Calculated properties

Compound	Space group	System	Theory	Remark	Result	observed
In5GaP5Sb	P3m1	Ga-site Si (Si(Ga)), site fraction 1/4	vdW-DF	doubtful: the moment doesn't fit the electron count, so bands are partly filled on this k-mesh	total spin magnetic moment of the cell 0.769 Bohr magnetons; maximum atom-resolved spin moment 0.163 Bohr magnetons	-
Zr3Al	-	(0001) slab, thickness ≈ 10 Å, Nb substituted for the outermost Zr	optB88-vdW	-	average DOS within approximately ±0.2 eV of the Fermi level 1.123 states/eV per atom	-
high-temperature clinoenstatite (magnesium metasilicate)	C2/c	(001) surface plane, 9.8-Å-thick slab	PBE+D3	-	conduction band minimum below the vacuum level 2.97 eV	-
Co	Fm-3m	-	DFT (PBE)	-	net spin moment 1.61 μB per atom	saturation moment per atom = 1.751 μB (β)
BaSrCa2Nb4O12	I4mm	-	SevenNet-l3i5 (machine-learned potential)	-	average volume per atom 13.8 Å^3/atom	-
(001)-oriented rocksalt yttrium bismuthide surface	-	12.5-Å-thick slab	WC	-	average DOS within approximately ±0.2 eV of the Fermi level 0.140 states/eV per atom	-
(110)-oriented CsRbGeF6 surface	F-43m	12.7-Å-thick slab	DFT-LDA	doubtful: it includes the strain energy of another functional's geometry	surface formation energy 0.18 J/m2	-
(010)-oriented Ba2Sn surface	Pnma	11.1-Å-thick slab	r2SCAN meta-GGA	-	conduction band minimum below the vacuum level 2.07 eV	-
Zr2AlC MAX phase	P6_3/mmc	-	DFT-LDA	-	a-axis length 3.270 Å; cell parameter along the c axis 14.39 Å; volumetric mass density 5.518 g cm⁻³; mean distance to the closest neighbouring atom 2.451 Å; shortest interatomic distance d_min 2.263 Å	a = 3.323, c = 14.57 Å (powder XRD), density = 5.3 g/cm³ (theoretical density from lattice parameters)
HfZr3N4	Pm-3m	N-site O (O(N)) (next to 6 Zr), site fraction 1/32	MACE-MPA-0 (machine-learned potential)	-	substitution energy -1.56 eV	-
WMo3S6Se2	Cm	neutral S vacancy (V(S)) (site 2 of 6), 24-atom simulation cell, with respect to the elemental phases	vdW-DF-C09	-	ΔE_f 3.87 eV	-
Al3Ni	Pm-3m	-	r2SCAN+rVV10	-	average DOS within approximately ±0.2 eV of the Fermi level 0.474 states/eV per atom; average v_F 7.037 10⁵ m/s	-
tantalum arsenide	-	(100) slab, thickness ≈ 9 Å, Ge substituted for the outermost As	RPBE	-	average DOS within approximately ±0.2 eV of the Fermi level 0.651 states/eV per atom	-
gold(I) iodide	P4_2/ncm	two-dimensional crystal, 1L	DFT-LDA	-	reciprocal of the direction-averaged inverse hole effective mass 0.406 m₀	-
Zr4CuHg	P4/mmm	-	DFT (PBE)	-	average DOS within approximately ±0.2 eV of the Fermi level 0.854 states/eV per atom; Hill shear modulus 37.47 GPa; aggregate Young's modulus Y (VRH) 100.1 GPa; elastic stiffness constant C11 154.5 GPa; elastic stiffness constant C12 50.79 GPa; elastic stiffness constant C13 92.42 GPa	-
GaAl4P5	R3m	(11-20) surface, 5.8 Å film	r2SCAN meta-GGA	-	valence band maximum below the vacuum level 5.79 eV	-
Rb2Zr3OF12	R-3m	Tl substituting for Rb (site 3 of 3), 1 in 4	PBE0@PBE	-	calculated widest gap in the density of states around E_F 7.891 eV; calculated HOMO-LUMO gap 7.891 eV	-
HZO	Pc	-	MACE-MPA-0+D3(BJ) (machine-learned potential)	-	ΔE_f -3.68 eV per atom	-
Bi2O2Se	I4/mmm	(101) surface, 11.1 Å film	DFT (PBE)	-	conduction band minimum below the vacuum level 2.98 eV	-
VFeSb	F-43m	-	DFT-LDA	doubtful: it includes the strain energy of another functional's geometry	ΔE_f -0.29 eV per atom	-
(11-20)-oriented Sn2SiGe3 surface	P3m1	hydrogen-terminated film, 4.2 Å thick	DFT-LDA	doubtful: it includes the strain energy of another functional's geometry	surface formation energy with respect to the bulk and H2 molecules 0.160 J/m2	-
Ni3PtGeSi3	Pm	-	RPBE	doubtful: it includes the strain energy of another functional's geometry	mixing energy relative to Pt4GeSi3 and Ni4GeSi3 in the Pm structure -1.225 meV per atom	-
(110)-oriented zincblende indium bismuthide surface	-	19.4-Å-thick slab	RPBE	doubtful: it includes the strain energy of another functional's geometry	surface formation energy 0.17 J/m2	-
InAl2N3	Cmc2_1	-	r2SCAN meta-GGA	-	volumetric mass density 4.874 g cm⁻³; mean distance to the closest neighbouring atom 1.921 Å; a-axis length 3.230 Å; cell length b 17.02 Å; cell parameter along the c axis 5.225 Å; average distance from In to its 4 nearest neighbors 2.134 Å	-